formula	space group	system	functional	remark	average volume per atom [A^3/atom]	observed
AuCdIn8	C222	-	PET-OMAD-S (machine-learned potential)	-	25	-
zinc tin telluride (Zn3SnTe4)	P4/mmm, #123	-	DFT (r2SCAN)	-	26	-
ordered Ge0.5Si0.5S2	I-4, #82	-	WC	-	23	-
zinc iridium phosphide (ZnIrP2)	R3m, #160	-	PET-OMat-S (machine-learned potential)	-	19	-
niobium molybdenum arsenide (NbMoAs4)	Cm, #8	-1.2% uniaxial deformation along [010]	DFT (PBE)	-	18	-
Ag	Fm-3m	at 6 GPa	PET-OMat-S (machine-learned potential)	-	17	Ag (Fm-3m) at ambient pressure: volume 17.05 Å³/atom (293 K, diffraction)
sodium lanthanum titanate	I-42m, #121	-	DFT (PBE)	-	12	-
yttrium titanium oxide (YTiO3)	Pm-3m, #221	-	DFT (PBE)	-	12	YTiO3 (Pnma): volume 11.47 Å³/atom (127 K, diffraction)
zirconium molybdenum sulfide (ZrMoS4)	P-6m2, #187	+0.8% uniaxial deformation along [0001]	GFN1-xTB (tight binding)	doubtful: it relaxed to a cell whose proportions differ from the given one's by over 8%	20	-
C2 Hf1 Si1 Ta2	P-3m1, #164	at a pressure of 2.5 GPa	DFT (PBEsol)	-	13	-
ordered In0.4Ga0.6P	R3m, #160	-	PW91	-	23	-
RuCoAl2 intermetallic	P4/mmm, #123	-0.8% biaxial strain parallel to (001)	DFT (PBEsol)	-	12	-
antiperovskite Fe3RhN	-	-1% biaxial strain parallel to (001)	MACE-MPA-0 (machine-learned potential)	-	11	-
TaTiNb2Cu4 intermetallic	P4mm, #99	at a pressure of 16 GPa	vdW-DF2	-	15	-
lanthanum palladium germanide (LaPd2Ge2)	I4/mmm, #139	+2% uniaxial deformation along [100]	DFT (PBEsol)	-	19	-
zinc blende boron antimonide	-	-	CHGNet 0.3.0 (machine-learned potential)	-	18	-
AlIn2Bi2As	P-6m2	at 1 GPa	DFT (LDA)	-	31	-
t-elemental selenium	-	+1% uniaxial deformation along [11-20]	PBE+D3(BJ)	doubtful: it relaxed to a cell whose proportions differ from the given one's by over 8%	25	unstrained Se (P3121): volume 27.26 Å³/atom (diffraction)
Br3 Cs2 I3 Sn1	R3m, #160	-2% biaxial strain parallel to (11-20)	DFT (PBEsol)	-	39	-
manganese cobalt tungsten oxide (MnCoW2O8)	P2, #3	-	CHGNet 0.3.0 (machine-learned potential)	-	12	-
S3 Se5 Ti3 W1	Pm, #6	+1.5% biaxial strain parallel to (001)	PBE+D3(BJ)	-	20	-
ZrW2	Fd-3m	-	DFT (LDA)	-	18	volume 18.36 Å³/atom (diffraction)
hafnium zirconium nitride (Hf2Zr2N3)	R3m, #160	-	DFT (PBE)	-	14	-
lutetium scandium fluoride (LuScF6)	P-3m1, #164	-	DFT (PBEsol)	-	13	-
calcium zirconium phosphide (CaZrP2)	R-3m, #166	-	DFT (PBE)	-	21	-
MgAl3	Cmmm	+1.5% biaxial strain in the (001) plane	MACE-MPA-0 (machine-learned potential)	-	18	-
Al1 As3 In3 P1	R3m, #160	-	PET-OMat-S+D3(BJ) (machine-learned potential)	-	26	-
B4 Co3 La1 O12	R32, #155	+1% biaxial strain parallel to (0001)	DFT (PBEsol)	-	9	-
terbium nickel silicide (TbNi4Si)	Cmmm, #65	+0.5% biaxial strain parallel to (001)	PET-OMat-S (machine-learned potential)	-	14	-
sodium lanthanum tin oxide (NaLaSn2O6)	I-42m, #121	-	DFT (PBEsol)	-	13	-
S1 Se2 Zn3	Immm, #71	-	PET-MAD-S 1.6 (machine-learned potential)	-	18	-
RbMnVO4	R-3	-	PBE+U	-	17	-